DFT results

Calculations on TiAuCuZn in F-43m, no. 216 with PET-OMat-S (machine-learned potential) yield a formation enthalpy of -0.28 eV per atom.
With DFT-PBEsol, we obtain for AgAlS2 in P3m1, no. 156 (ε_biax = +1% in the (10-10) plane) (remark: without LO-TO splitting) a highest optical phonon frequency at Γ of 440 cm⁻¹.
Calculations on LuVO4 in Cmcm with PET-OMat-S (machine-learned potential) yield a mean atomic volume of 14.8 Å^3/atom. When LuVO4 (I41/amd) is measured, the volume is 12.80 Å³/atom (298 K, diffraction).
With DFT-PBEsol, we obtain for TaWRu3Co3 in P4mm, no. 99 a mean atomic volume of 12.8 Å^3/atom.
With DFT-PBEsol, we obtain for Ni3PdZn4As4 in P-43m, no. 215 a theoretical VBM–CBM gap of 0.00 eV.
With DFT-PBEsol, we obtain for ZrZnAg2 in I-4m2 a lowest Γ-point phonon frequency excluding acoustic modes (imaginary reported as negative) of 125.9 cm⁻¹.
Calculations on SbInO3 in Pna21, no. 33 with r2SCAN+D3(BJ)-ATM yield a mean atomic volume of 13.7 Å^3/atom.
Calculations on CoAl7 in Fm-3m, no. 225 with PET-OMat-S (machine-learned potential) (remark: without LO-TO splitting) yield a highest optical phonon frequency at Γ of 388 cm⁻¹.
Calculations on RhIr7 in Fm-3m, no. 225 with PBEsol+DMFT yield a largest persistent d-electron local moment in the paramagnet of 0.086 Bohr magnetons, a max. instantaneous d moment of 1.278 Bohr magnetons and a QP mass enhancement of 1.019.
Calculations on rutile SnO2 in P42/mnm, no. 136 (ε_biax = +1% in the (100) plane) with rigid-ion Morse (force field) yield an energy relative to the unstrained structure of 2.384 meV/atom and a mean biaxial stress (tension positive) of 3.170 GPa.
With PET-MAD-S 1.6 (machine-learned potential), we obtain for LiAuTe in F-43m a Voigt–Reuss–Hill shear modulus of 18.41 GPa, a Hill-averaged Young's modulus of 49.79 GPa, a stiffness matrix element C11 of 67.47 GPa, a stiffness matrix element C12 of 50.29 GPa, a stiffness matrix element C44 of 30.49 GPa and a Hill-averaged Poisson ratio of 0.352.
Calculations on InZr2Ti in P4/mmm, no. 123 with DFT-PBEsol yield a compression modulus of 103 GPa.